Calculated properties

PbNaO<sub>2</sub> in P4/mmm, No. 123; PBEsol; elastic stiffness coefficient c<sub>13</sub> 42.41 GPa; elastic stiffness coefficient c<sub>33</sub> 310.5 GPa; elastic stiffness coefficient c<sub>44</sub> 49.71 GPa; ν (Hill average) 0.270; longitudinal sound velocity v<sub>l</sub> (polycrystalline) 4.741 km s⁻¹; transverse sound velocity v<sub>t</sub> of the polycrystalline aggregate 2.660 km s⁻¹
GeSc<sub>4</sub>Te<sub>7</sub> in P-3m1, No. 164; r2SCAN+rVV10; elastic stiffness coefficient c<sub>13</sub> 14.46 GPa; elastic stiffness coefficient c<sub>33</sub> 45.02 GPa; elastic stiffness coefficient c<sub>44</sub> 14.34 GPa; ν (Hill average) 0.236
LiAgH<sub>2</sub> in R-3m, No. 166; PBEsol; elastic stiffness coefficient c<sub>13</sub> 16.78 GPa; elastic stiffness coefficient c<sub>33</sub> 104.3 GPa; elastic stiffness coefficient c<sub>44</sub> 11.24 GPa; ν (Hill average) 0.290; longitudinal sound velocity v<sub>l</sub> (polycrystalline) 3.721 km s⁻¹; transverse sound velocity v<sub>t</sub> of the polycrystalline aggregate 2.024 km s⁻¹
ordered In<sub>0.25</sub>Ga<sub>0.75</sub>Se in P3m1, No. 156; PBE+D3(BJ); elastic stiffness coefficient c<sub>13</sub> 11.38 GPa; elastic stiffness coefficient c<sub>33</sub> 35.16 GPa; elastic stiffness coefficient c<sub>44</sub> 10.68 GPa; ν (Hill average) 0.244
Sc<sub>2</sub>AlN<sub>3</sub> in I-4m2, No. 119; vdW-DF-cx; elastic stiffness coefficient c<sub>13</sub> 140.2 GPa; elastic stiffness coefficient c<sub>33</sub> 204.2 GPa; elastic stiffness coefficient c<sub>44</sub> 70.64 GPa; ν (Hill average) 0.351; longitudinal sound velocity v<sub>l</sub> (polycrystalline) 8.264 km s⁻¹; transverse sound velocity v<sub>t</sub> of the polycrystalline aggregate 3.955 km s⁻¹
Pb<sub>3</sub>HfZr<sub>2</sub>O<sub>9</sub> in P3m1, No. 156; PBEsol; elastic stiffness coefficient c<sub>13</sub> 86.33 GPa; elastic stiffness coefficient c<sub>33</sub> 190.3 GPa; elastic stiffness coefficient c<sub>44</sub> 48.39 GPa; ν (Hill average) 0.311; longitudinal sound velocity v<sub>l</sub> (polycrystalline) 4.962 km s⁻¹; transverse sound velocity v<sub>t</sub> of the polycrystalline aggregate 2.597 km s⁻¹
LiAg<sub>2</sub> in P-3m1, No. 164; optB88-vdW; elastic stiffness coefficient c<sub>13</sub> 31.98 GPa; elastic stiffness coefficient c<sub>33</sub> 97.00 GPa; elastic stiffness coefficient c<sub>44</sub> 16.70 GPa; ν (Hill average) 0.344; longitudinal sound velocity v<sub>l</sub> (polycrystalline) 3.499 km s⁻¹; transverse sound velocity v<sub>t</sub> of the polycrystalline aggregate 1.708 km s⁻¹
Rb<sub>3</sub>BrI<sub>2</sub> in P4/mmm, No. 123; PBEsol; elastic stiffness coefficient c<sub>13</sub> 5.87 GPa; elastic stiffness coefficient c<sub>33</sub> 31.95 GPa; elastic stiffness coefficient c<sub>44</sub> 5.18 GPa
NbSSe in R3m, on the lattice of MoSSe; PBE+D3(BJ); elastic stiffness coefficient c<sub>13</sub> 15.54 GPa; elastic stiffness coefficient c<sub>33</sub> 79.95 GPa; elastic stiffness coefficient c<sub>44</sub> 11.98 GPa; ν (Hill average) 0.290
YGa<sub>2</sub> in P6/mmm, No. 191; r2SCAN; elastic stiffness coefficient c<sub>13</sub> 34.42 GPa; elastic stiffness coefficient c<sub>33</sub> 116.7 GPa; elastic stiffness coefficient c<sub>44</sub> 59.48 GPa; ν (Hill average) 0.192; longitudinal sound velocity v<sub>l</sub> (polycrystalline) 5.241 km s⁻¹; transverse sound velocity v<sub>t</sub> of the polycrystalline aggregate 3.236 km s⁻¹
ZrVC<sub>2</sub> in P4/mmm, No. 123; PBEsol; elastic stiffness coefficient c<sub>13</sub> 106.6 GPa; elastic stiffness coefficient c<sub>33</sub> 580.6 GPa; elastic stiffness coefficient c<sub>44</sub> 164.5 GPa; ν (Hill average) 0.214; longitudinal sound velocity v<sub>l</sub> (polycrystalline) 8.883 km s⁻¹; transverse sound velocity v<sub>t</sub> of the polycrystalline aggregate 5.361 km s⁻¹
YTlO<sub>3</sub> in R32, No. 155; r2SCAN; elastic stiffness coefficient c<sub>13</sub> 101.7 GPa; elastic stiffness coefficient c<sub>33</sub> 166.1 GPa; elastic stiffness coefficient c<sub>44</sub> 39.69 GPa; ν (Hill average) 0.360; longitudinal sound velocity v<sub>l</sub> (polycrystalline) 5.052 km s⁻¹; transverse sound velocity v<sub>t</sub> of the polycrystalline aggregate 2.360 km s⁻¹
InAlO<sub>3</sub> in R-3c, No. 167; PBEsol; elastic stiffness coefficient c<sub>13</sub> 95.48 GPa; elastic stiffness coefficient c<sub>33</sub> 304.4 GPa; elastic stiffness coefficient c<sub>44</sub> 93.04 GPa; ν (Hill average) 0.328; longitudinal sound velocity v<sub>l</sub> (polycrystalline) 6.868 km s⁻¹; transverse sound velocity v<sub>t</sub> of the polycrystalline aggregate 3.474 km s⁻¹
NiAs-type CuSn; PBEsol; elastic stiffness coefficient c<sub>13</sub> 57.30 GPa; elastic stiffness coefficient c<sub>33</sub> 169.2 GPa; elastic stiffness coefficient c<sub>44</sub> 54.84 GPa; ν (Hill average) 0.311; longitudinal sound velocity v<sub>l</sub> (polycrystalline) 4.197 km s⁻¹; transverse sound velocity v<sub>t</sub> of the polycrystalline aggregate 2.200 km s⁻¹
ordered InGa<sub>0.5</sub>Al<sub>0.5</sub>S<sub>3</sub> in P-6m2, No. 187; PBEsol; elastic stiffness coefficient c<sub>13</sub> 48.28 GPa; elastic stiffness coefficient c<sub>33</sub> 152.4 GPa; elastic stiffness coefficient c<sub>44</sub> 40.07 GPa; ν (Hill average) 0.338; longitudinal sound velocity v<sub>l</sub> (polycrystalline) 5.428 km s⁻¹; transverse sound velocity v<sub>t</sub> of the polycrystalline aggregate 2.686 km s⁻¹
SrMgO<sub>2</sub> in P4/mmm, No. 123; AM05; elastic stiffness coefficient c<sub>13</sub> 57.01 GPa; elastic stiffness coefficient c<sub>33</sub> 217.0 GPa; elastic stiffness coefficient c<sub>44</sub> 72.47 GPa; ν (Hill average) 0.227; longitudinal sound velocity v<sub>l</sub> (polycrystalline) 6.924 km s⁻¹; transverse sound velocity v<sub>t</sub> of the polycrystalline aggregate 4.116 km s⁻¹
LiBeBi in P6<sub>3</sub>/mmc, No. 194; PBE; elastic stiffness coefficient c<sub>13</sub> 7.25 GPa; elastic stiffness coefficient c<sub>33</sub> 30.96 GPa; elastic stiffness coefficient c<sub>44</sub> 8.40 GPa; ν (Hill average) 0.244
anti-Ruddlesden-Popper Sr<sub>4</sub>Sb<sub>2</sub>O; PBEsol; elastic stiffness coefficient c<sub>13</sub> 23.97 GPa; elastic stiffness coefficient c<sub>33</sub> 79.61 GPa; elastic stiffness coefficient c<sub>44</sub> 24.85 GPa; ν (Hill average) 0.230; longitudinal sound velocity v<sub>l</sub> (polycrystalline) 4.184 km s⁻¹; transverse sound velocity v<sub>t</sub> of the polycrystalline aggregate 2.476 km s⁻¹
calomel (HgCl); rev-vdW-DF2; elastic stiffness coefficient c<sub>13</sub> 16.26 GPa; elastic stiffness coefficient c<sub>33</sub> 76.33 GPa; elastic stiffness coefficient c<sub>44</sub> 8.28 GPa; ν (Hill average) 0.343; vs expt.: C13 = 15.6 GPa, C33 = 80.4 GPa, C44 = 8.46 GPa (calomel, single crystal, 293 K), Poisson's ratio = 0.351 (tetragonal, 298 K, Hill average of single-crystal constants, Brillouin scattering elastic constants)
ZrNbN<sub>2</sub> in P4/mmm, No. 123; PBE; elastic stiffness coefficient c<sub>13</sub> 132.3 GPa; elastic stiffness coefficient c<sub>33</sub> 550.5 GPa; elastic stiffness coefficient c<sub>44</sub> 110.4 GPa; ν (Hill average) 0.281; longitudinal sound velocity v<sub>l</sub> (polycrystalline) 7.770 km s⁻¹; transverse sound velocity v<sub>t</sub> of the polycrystalline aggregate 4.291 km s⁻¹
PdAg<sub>3</sub> in P-6m2, No. 187; r2SCAN+rVV10; elastic stiffness coefficient c<sub>13</sub> 83.88 GPa; elastic stiffness coefficient c<sub>33</sub> 210.2 GPa; elastic stiffness coefficient c<sub>44</sub> 30.42 GPa; ν (Hill average) 0.357; longitudinal sound velocity v<sub>l</sub> (polycrystalline) 4.111 km s⁻¹; transverse sound velocity v<sub>t</sub> of the polycrystalline aggregate 1.936 km s⁻¹
BaAl<sub>2</sub>HfO<sub>6</sub> in P4/mmm, No. 123; PBE; elastic stiffness coefficient c<sub>13</sub> 104.7 GPa; elastic stiffness coefficient c<sub>33</sub> 317.3 GPa; elastic stiffness coefficient c<sub>44</sub> 135.3 GPa; ν (Hill average) 0.238; longitudinal sound velocity v<sub>l</sub> (polycrystalline) 6.883 km s⁻¹; transverse sound velocity v<sub>t</sub> of the polycrystalline aggregate 4.038 km s⁻¹
CuAu-ordered In<sub>0.5</sub>Ga<sub>0.5</sub>Sb; PBE+D3 (remark: doubtful); elastic stiffness coefficient c<sub>13</sub> 33.71 GPa; elastic stiffness coefficient c<sub>33</sub> 67.31 GPa; elastic stiffness coefficient c<sub>44</sub> 30.89 GPa
ordered Mg<sub>0.25</sub>Cd<sub>0.5</sub>Zn<sub>0.25</sub>Te in P3m1, No. 156; PBEsol; elastic stiffness coefficient c<sub>13</sub> 27.64 GPa; elastic stiffness coefficient c<sub>33</sub> 74.72 GPa; elastic stiffness coefficient c<sub>44</sub> 11.77 GPa; ν (Hill average) 0.345; longitudinal sound velocity v<sub>l</sub> (polycrystalline) 3.380 km s⁻¹; transverse sound velocity v<sub>t</sub> of the polycrystalline aggregate 1.643 km s⁻¹
γ-MoC in P-6m2, No. 187; r2SCAN; elastic stiffness coefficient c<sub>13</sub> 164.3 GPa; elastic stiffness coefficient c<sub>33</sub> 899.7 GPa; elastic stiffness coefficient c<sub>44</sub> 265.2 GPa; ν (Hill average) 0.216; longitudinal sound velocity v<sub>l</sub> (polycrystalline) 9.018 km s⁻¹; transverse sound velocity v<sub>t</sub> of the polycrystalline aggregate 5.429 km s⁻¹; vs expt.: MoC (phase not stated): Poisson's ratio = 0.2038 (298 K, sample density 7.60 g/cm3, not fully dense)
CuZnO<sub>2</sub> in P3m1, No. 156; PBE; elastic stiffness coefficient c<sub>13</sub> 93.12 GPa; elastic stiffness coefficient c<sub>33</sub> 194.9 GPa; elastic stiffness coefficient c<sub>44</sub> 24.94 GPa; ν (Hill average) 0.385; longitudinal sound velocity v<sub>l</sub> (polycrystalline) 5.543 km s⁻¹; transverse sound velocity v<sub>t</sub> of the polycrystalline aggregate 2.397 km s⁻¹
YScN<sub>2</sub> in P4/mmm, No. 123; rSCAN; elastic stiffness coefficient c<sub>13</sub> 97.68 GPa; elastic stiffness coefficient c<sub>33</sub> 377.4 GPa; elastic stiffness coefficient c<sub>44</sub> 151.1 GPa; ν (Hill average) 0.194; longitudinal sound velocity v<sub>l</sub> (polycrystalline) 8.639 km s⁻¹; transverse sound velocity v<sub>t</sub> of the polycrystalline aggregate 5.326 km s⁻¹
Cd<sub>4</sub>Mg<sub>2</sub>S<sub>5</sub>Te in P3m1, No. 156; PBE; elastic stiffness coefficient c<sub>13</sub> 32.64 GPa; elastic stiffness coefficient c<sub>33</sub> 83.92 GPa; elastic stiffness coefficient c<sub>44</sub> 14.04 GPa; ν (Hill average) 0.346; longitudinal sound velocity v<sub>l</sub> (polycrystalline) 4.193 km s⁻¹; transverse sound velocity v<sub>t</sub> of the polycrystalline aggregate 2.034 km s⁻¹
ordered Cs<sub>0.5</sub>Rb<sub>0.5</sub>H in P4/mmm, No. 123; PBE; elastic stiffness coefficient c<sub>13</sub> -2.24 GPa; elastic stiffness coefficient c<sub>33</sub> 42.15 GPa; elastic stiffness coefficient c<sub>44</sub> 2.37 GPa; ν (Hill average) 0.255; longitudinal sound velocity v<sub>l</sub> (polycrystalline) 2.545 km s⁻¹; transverse sound velocity v<sub>t</sub> of the polycrystalline aggregate 1.460 km s⁻¹
Mg<sub>2</sub>HgSeTe<sub>2</sub> in I-4m2, No. 119; PBEsol; elastic stiffness coefficient c<sub>13</sub> 35.74 GPa; elastic stiffness coefficient c<sub>33</sub> 44.41 GPa; elastic stiffness coefficient c<sub>44</sub> 19.03 GPa; ν (Hill average) 0.354; longitudinal sound velocity v<sub>l</sub> (polycrystalline) 3.368 km s⁻¹; transverse sound velocity v<sub>t</sub> of the polycrystalline aggregate 1.601 km s⁻¹
Ba<sub>2</sub>FeNbO<sub>6</sub> in P4/mmm, No. 123; PBEsol (remark: not the ground state); elastic stiffness coefficient c<sub>13</sub> 88.78 GPa; elastic stiffness coefficient c<sub>33</sub> 157.5 GPa; elastic stiffness coefficient c<sub>44</sub> 95.76 GPa; maximum site-projected spin moment 3.088 μ_B; ν (Hill average) 0.237; longitudinal sound velocity v<sub>l</sub> (polycrystalline) 6.230 km s⁻¹
TiSiO<sub>4</sub> in P-42<sub>1</sub>m, No. 113; r2SCAN+D3(BJ)-ATM; elastic stiffness coefficient c<sub>13</sub> 184.4 GPa; elastic stiffness coefficient c<sub>33</sub> 608.1 GPa; elastic stiffness coefficient c<sub>44</sub> 170.0 GPa